Calculated properties

PBEsol gives CuAlO2 (I-42d) (+2.4% biaxial strain in the (001) plane) an a of 4.622 angstrom, a c of 8.256 angstrom, a calculated density of 4.614 g cm⁻³, an average nearest-neighbor distance of 1.862 angstrom, a d<sub>min</sub>(O–first shell) of 1.778 angstrom and a maximum distance from O to its first-shell neighbors of 1.778 angstrom. Experimentally, unstrained CuAlO2 (rhombohedral, R-3m) has a density of 5.104 g/cm³ (X-ray).
PET-MAD-S 1.6 (machine-learned potential) gives rutile-type IrO<sub>2</sub> (biaxially strained by +1% in the (110) plane) a strain energy E<sub>s</sub> of 4.930 meV per atom and a mean biaxial stress (tension positive) of 6.757 GPa.
GFN1-xTB (tight binding) gives monoclinic ordered AlP<sub>0.5</sub>As<sub>0.25</sub>Sb<sub>0.25</sub> (Cm, #8) (remark: without LO-TO splitting) a highest-frequency Γ mode without LO–TO splitting of 426 cm⁻¹.
PBEsol predicts that MnCu7As4 (Amm2) has a density of states N(E) averaged over approximately E<sub>F</sub> ± 0.4 eV of 0.399 states/eV per atom, a spin polarisation in the vicinity of the Fermi level of -5.24 % and a largest on-site spin moment of 2.969 Bohr magnetons.
PBEsol predicts that MnP-type FeP (Pnma, #62) (biaxially strained by +2% in the (001) plane) (remark: not the ground state) has a V/N of 11 Å^3/atom. Experimentally, unstrained FeP (Pnma) has a volume of 11.80 Å³/atom (diffraction).
WC predicts that beta-Ti (at 10 gigapascals) has a density of states N(E) averaged over approximately E<sub>F</sub> ± 0.2 eV of 2.037 states/eV per atom and an average band velocity magnitude at E<sub>F</sub> of 3.252 10⁵ m/s.
PBEsol gives rhombohedral Mg<sub>2</sub>LaNi<sub>9</sub> intermetallic (R-3m, #166) (biaxially strained by -0.5% in the (0001) plane) (remark: doubtful) a spin polarisation in the vicinity of the Fermi level of -19.24 %.
PBEsol gives Ni3SO6 (R3) a CBM effective mass of 1.80 m_0.
GLLB-SC gives monoclinic HfO2 (P21/c) (at 9 GPa) a CBM effective mass of 1.37 m_0.
PBEsol predicts that orthorhombic MnCaSbBr (Pmm2, #25) (remark: not the ground state) has a V/N of 27 Å^3/atom.
AM05 predicts that MnRuCo2Ni4 (Pmm2) (remark: doubtful: it includes the strain energy of another functional's geometry) has a formation energy per atom of 0.1 eV per atom.
r2SCAN predicts that rock-salt AlAs has a density of states N(E) averaged over approximately E<sub>F</sub> ± 0.2 eV of 0.351 states/eV per atom and an average band velocity magnitude at E<sub>F</sub> of 7.258 10⁵ m/s.
PBE predicts that orthorhombic Ta<sub>7</sub>TiC<sub>8</sub> (tantalum titanium carbide) (Pmmm, #47) (+1.6% equibiaxial strain in (001), other strain components zero) has a density of states N(E) averaged over approximately E<sub>F</sub> ± 0.4 eV of 0.324 states/eV per atom, a strain energy E<sub>s</sub> of 12.91 meV per atom and a mean biaxial stress (tension positive) of 11.46 GPa.
PBE gives rhombohedral FePd intermetallic (R-3m, #166) (magnetic moments reversed on every other (11-20) plane) a density of states N(E) averaged over approximately E<sub>F</sub> ± 0.4 eV of 1.315 states/eV per atom and a largest on-site spin moment of 2.825 Bohr magnetons. Measurements on FePd (CuAuI type, P4/mmm) find an ordered moment of 2.85 μB (for Fe).
PBEsol predicts that hexagonal MnMoN<sub>2</sub> (manganese molybdenum nitride) (P-6m2, #187) has a density of states N(E) averaged over approximately E<sub>F</sub> ± 0.4 eV of 0.470 states/eV per atom and a largest on-site spin moment of 2.006 Bohr magnetons.
PBE0 predicts that cubic TiGeO<sub>4</sub> (F-43m, #216) (at the lattice parameters of SiGeO<sub>4</sub>) has a computed electronic band gap of 7.9 eV.